Sc2CdGa intermetallic (space group Fm-3m) was studied in DFT-r2SCAN, where its wavenumber of the lowest-lying optical phonon at the Brillouin zone centre (negative if imaginary) equals 131.8 1/cm.
Ga3As2Sb (space group Cm) was studied in CHGNet 0.3.0 (machine-learned potential), where its wavenumber of the lowest-lying optical phonon at the Brillouin zone centre (negative if imaginary) equals 27.04 1/cm.
Within MACE-MPA-0 (machine-learned potential), the scandium yttrium phosphide ScY2P (space group R-3m) is found to have a wavenumber of the lowest-lying optical phonon at the Brillouin zone centre (negative if imaginary) of 69.57 1/cm.
SrCaAuAl (space group Amm2) was studied in PET-OMAD-S (machine-learned potential), where its wavenumber of the lowest-lying optical phonon at the Brillouin zone centre (negative if imaginary) equals 78.30 1/cm.
Within DFT-HSE06, Sr6Bi3IBr2 (space group C2/m) (+4.5% biaxial strain in the (001) plane, other dimensions held) is found to have a wavenumber of the lowest-lying optical phonon at the Brillouin zone centre (negative if imaginary) of -30.90 1/cm.
L12 PtPd3 was studied in DFT-r2SCAN, where its wavenumber of the lowest-lying optical phonon at the Brillouin zone centre (negative if imaginary) equals 133.8 1/cm.
MgHg4STe4 (space group I-4m2) (+1.5% biaxial strain in the (001) plane, other dimensions held) was studied in DFT-PBEsol, where its wavenumber of the lowest-lying optical phonon at the Brillouin zone centre (negative if imaginary) equals 16.57 1/cm.
MnSiO3 (space group R-3) (+1.6% biaxial strain in the (0001) plane, other dimensions held) was studied in DFT-PBEsol, where its wavenumber of the lowest-lying optical phonon at the Brillouin zone centre (negative if imaginary) equals 156.7 1/cm.
Within DFT-HSE06, HP-clinoenstatite MgSiO3 is found to have a wavenumber of the lowest-lying optical phonon at the Brillouin zone centre (negative if imaginary) of 158.4 1/cm.
the sodium gadolinium selenide NaGdSe2 (space group R-3m) ((0001)-plane biaxial strain: -1.6%) was studied in PBEsol0, where its wavenumber of the lowest-lying optical phonon at the Brillouin zone centre (negative if imaginary) equals 113.5 1/cm.
the platinum germanide PtGe2 (space group Pnnm) (+1.2% uniaxial deformation along [001]) was studied in DFT-PBEsol, where its wavenumber of the lowest-lying optical phonon at the Brillouin zone centre (negative if imaginary) equals 73.33 1/cm.
Pb2SeTe (space group R-3m) ((0001)-plane biaxial strain: -3%) was studied in DFT-PBEsol, where its wavenumber of the lowest-lying optical phonon at the Brillouin zone centre (negative if imaginary) equals 40.13 1/cm.
the lithium magnesium bromide Li2MgBr4 (space group Cmmm) (+2.25% [100]/[001] shear strain) was studied in rVV10, where its wavenumber of the lowest-lying optical phonon at the Brillouin zone centre (negative if imaginary) equals 67.96 1/cm.
MnP-type PdSi (space group Pnma) (-3.6% strain along the [001] axis, no transverse cell relaxation) was studied in DFT-r2SCAN, where its wavenumber of the lowest-lying optical phonon at the Brillouin zone centre (negative if imaginary) equals 93.48 1/cm.
InGa2PSb2 (space group P3m1) was studied in DFT-r2SCAN (remark: metallic, and in good metals electrons carry most of the heat; the lattice part leaves out scattering by electrons, so may be too high), where its wavenumber of the lowest-lying optical phonon at the Brillouin zone centre (negative if imaginary) equals 35.25 1/cm, its κl,avg (300 K) equals 8.663 W/(m·K), its κL perpendicular to c at 300 K equals 9.336 W/(m·K) and its average lattice thermal conductivity of the isotopically pure crystal at 300 K equals 8.737 W/(m·K).
Within DFT-PBEsol, the lanthanum tantalum oxide LaTaO4 (space group Cmc2_1) is found to have a wavenumber of the lowest-lying optical phonon at the Brillouin zone centre (negative if imaginary) of 55.46 1/cm, a one-third of the trace of the high-frequency dielectric tensor of 5.158 and a polarization-averaged long-wavelength refractive index of 2.271. As measured, LaTaO4 (monoclinic P21/c) has an electronic permittivity of 4.63 (ceramic, 300 K, infrared reflectivity fit).
HgZn3SeTe3 (space group Pmm2) (+3.38% [100]/[010] shear strain) was studied in Stillinger-Weber (force field), where its wavenumber of the lowest-lying optical phonon at the Brillouin zone centre (negative if imaginary) equals 47.13 1/cm.
Within DFT-HSE06, Fe2NiSn (space group F-43m) is found to have a wavenumber of the lowest-lying optical phonon at the Brillouin zone centre (negative if imaginary) of 182.4 1/cm.
Within PET-OMAD-S (machine-learned potential), Sc2InAl2N5 (space group C2/m) is found to have a wavenumber of the lowest-lying optical phonon at the Brillouin zone centre (negative if imaginary) of 168.0 1/cm, a κl,avg (300 K) of 7.767 W/(m·K) and an average lattice thermal conductivity of the isotopically pure crystal at 300 K of 7.771 W/(m·K).
Within DFT-r2SCAN, D022 VPd3 (space group I4/mmm) ((001)-plane biaxial strain: -2%) is found to have a wavenumber of the lowest-lying optical phonon at the Brillouin zone centre (negative if imaginary) of 142.4 1/cm.
BaNi3 intermetallic (space group R-3m) (-2% uniaxial deformation along [0001]) was studied in DFT-HSE06, where its wavenumber of the lowest-lying optical phonon at the Brillouin zone centre (negative if imaginary) equals -161.6 1/cm.
Within DFT-r2SCAN, the titanium cobalt silicide TiCoSi (space group P-62m) (+2.4% uniaxial deformation along [11-20]) is found to have a wavenumber of the lowest-lying optical phonon at the Brillouin zone centre (negative if imaginary) of 100.9 1/cm.
Ti3Ag intermetallic (space group P4/mmm) was studied in DFT-PBEsol, where its wavenumber of the lowest-lying optical phonon at the Brillouin zone centre (negative if imaginary) equals 112.2 1/cm.
Within DFT-r2SCAN, Ba2GaNbO6 (space group Fm-3m) (+3% biaxial strain in the (111) plane, other dimensions held) is found to have a wavenumber of the lowest-lying optical phonon at the Brillouin zone centre (negative if imaginary) of 100.5 1/cm, a one-third of the trace of the high-frequency dielectric tensor of 4.765, a polarization-averaged long-wavelength refractive index of 2.183 and a refractive index difference ne − no of -0.017.